* CaRu2BGe2 (No. 123): PBEsol bulk modulus K 148 GPa
* W3TaS2Se4Te2 (P3m1), P3m1 order with 0% unlike pairs: HSE06+D3(BJ) calculated E_gap 0.00 eV
* Fe6CGe2 (No. 189): AM05 net spin moment 1.33 μ_B/atom
* chalcopyrite AgAlS2 (No. 122), ε_biax = -2% in the (100) plane: AM05 atomic volume 20.5 Å^3/atom [experimental value: unstrained AgAlS2 (I-42d): volume = 20.80 Å³/atom (diffraction)]
* BaLuCuS3 (No. 63): PET-OMAD-S (machine-learned potential) E_form -1.67 eV/atom
* Na2LaYS4 (No. 119): PBEsol (remark: doubtful) reciprocal of the direction-averaged inverse hole effective mass 0.823 m_0
* In3ScO6 (No. 148), shear strain of +3.6% between the [11-20] and [0001] directions: LDA calculated E_gap 1.79 eV
* PuF3 (P63/m): SevenNet-0 (machine-learned potential) (remark: without LO-TO splitting) ω_max(Γ) 378 cm^-1
* TiVSnS6 (R3): rev-vdW-DF2 atomic volume 20.0 Å^3/atom
* MgY2Ni4Si3 (No. 115): r²SCAN atomic volume 15.4 Å^3/atom
* RePt3S8 (C2/m): MACE-MPA-0 (machine-learned potential) (remark: doubtful: it includes the strain energy of another functional's geometry) E_form -0.26 eV/atom
* NaTaO2 (No. 194): LDA E_form -2.61 eV/atom
* PtO2, 2D slab: r²SCAN EA 5.31 eV
* Ba2MnNbO6 (No. 225), ISPIN = 1: rMGGAC calculated E_gap 0.00 eV
* TaNi (No. 51): r²SCAN density 14.18 g/cm³, mean nearest-neighbour distance 2.637 angstrom, unit-cell edge length a 13.16 angstrom, b lattice parameter 2.749 angstrom, length of lattice vector c 4.654 angstrom, mean distance between the nickel site and the 12 closest atoms 2.705 angstrom
* IrCoPb2 (No. 123): r²SCAN DOS near E_F (about ±0.2 eV) 0.564 states/eV per atom, mean Fermi speed 4.599 10⁵ m/s, spin polarization P close to the Fermi level -21.73 %, highest spin moment of any atom 1.716 μ_B